First-principles data

Within HSE06@PBE, ordered Mg0.25Zn0.75O in Pm, no. 6 is found to have a calculated minimum direct band gap of 3.122 eV. Experiment gives Mg0.25Zn0.75O (alloy, P63mc) a band gap of 3.83 eV (film, optical absorption).
MgPb3S3Se in R3m, no. 160 was studied in HSE06, where its calculated minimum direct band gap equals 1.147 eV.
Within HSE06, CaSn2Te3 in P-3m1, no. 164 (-2% biaxial strain in the (0001) plane) is found to have a calculated minimum direct band gap of 0.954 eV, a direction-averaged hole mass m_h (harmonic mean) of 0.134 m₀, an E_strained − E_unstrained of 5.594 meV atom⁻¹ and an average in-plane normal stress (+ tensile, − compressive) of -1.372 GPa.
Within r²SCAN+D3(BJ), urea phase IV (CH4N2O) (at 1 GPa) is found to have a calculated minimum direct band gap of 6.097 eV.
Within HSE06, petzite Ag3AuTe2 is found to have a calculated minimum direct band gap of 0.652 eV. Experimentally, it has a band gap of 0.58 eV (cubic petzite, powder, 300 K, UV-Vis-NIR diffuse reflectance).
Ag3AlGa2S6 in P31c, no. 159 was studied in B1WC, where its calculated minimum direct band gap equals 2.313 eV.
MgLa2SiO6 in R-3, no. 148 (-2.4% biaxial strain in the (0001) plane) was studied in SCAN, where its calculated minimum direct band gap equals 4.506 eV.
Within PBEsol, Ba5BiPO2 in Cm is found to have a calculated minimum direct band gap of 1.107 eV.
Ba2BiNbO6 in I4/m (on the lattice of Ba2TlNbO6) was studied in DD-r²SCANH, where its calculated minimum direct band gap equals 3.471 eV. Experimentally, Ba2BiNbO6 (double perovskite, R-3) has a smallest direct gap of 3.24 eV (film, UV-vis transmission and reflection).
Within CAM-B3LYP, zinc-blende GaN (-1.6% uniaxial strain along [110]) is found to have a calculated minimum direct band gap of 6.077 eV, an E_strained − E_unstrained of 3.076 meV atom⁻¹ and a σ (uniaxial, tension positive) of -5.321 GPa. When unstrained GaN (zincblende, F-43m) is measured, the band gap is 3.3 eV (0 K, direct).
GaAs5Se6Te3 in P3m1, no. 156 (-1.5% biaxial strain in the (0001) plane) was studied in evGW0@r²SCAN, where its calculated minimum direct band gap equals 0.805 eV.
Within LDA, ordered In0.625Ga0.375Se in P3m1, no. 156 (+2% uniaxial strain along [11-20]) is found to have a calculated minimum direct band gap of 0.157 eV.
Within DD-r²SCANH, C14H6Mn2O6 in P-1 (at 6 GPa) is found to have a calculated minimum direct band gap of 5.185 eV.
Within HSE06@PBE, CdSnO3 in R32, no. 155 (on the lattice of ZnSnO3) is found to have a calculated minimum direct band gap of 2.670 eV. When unstrained CdSnO3 (Pnma) is measured, the band gap is 3.0 eV (powder).
Within r2SCAN, ordered CuInS1.5Te0.5 in C2, no. 5 (at 2 GPa) is found to have a calculated minimum direct band gap of 0.434 eV.
Within GLLB-SC, ordered Sn0.5Si0.5N in Ima2, no. 46 is found to have a calculated minimum direct band gap of 2.192 eV.
Within r²SCAN+SOC, C4H7BrClNS2 in Cc is found to have a calculated minimum direct band gap of 2.628 eV.
Within HSE06, BeHg3S2Se2 in R3m is found to have a calculated minimum direct band gap of 0.488 eV.
Within HSE06, In2Ga3P4As in Cm (at 6 GPa) is found to have a calculated minimum direct band gap of 2.173 eV.
C16H4Cl4N4 in P-1, no. 2 (at 1 GPa) was studied in DD-PBE0, where its calculated minimum direct band gap equals 2.887 eV.
LiCoO2 in P63/mmc, no. 194 was studied in HSE06, where its calculated minimum direct band gap equals 4.196 eV.
Pb5GeO8 in P-1, no. 2 (on the lattice of SnPb5O8) was studied in HSE06, where its calculated minimum direct band gap equals 3.383 eV and its median photon energy hν for optical transitions equals 6.468 eV.
BaLuTe2H in P4/mmm, no. 123 was studied in DD-PBE0, where its calculated minimum direct band gap equals 1.508 eV.
Within evGW0@r²SCAN, C8H26Al2N4 in P-1, no. 2 is found to have a calculated minimum direct band gap of 6.579 eV.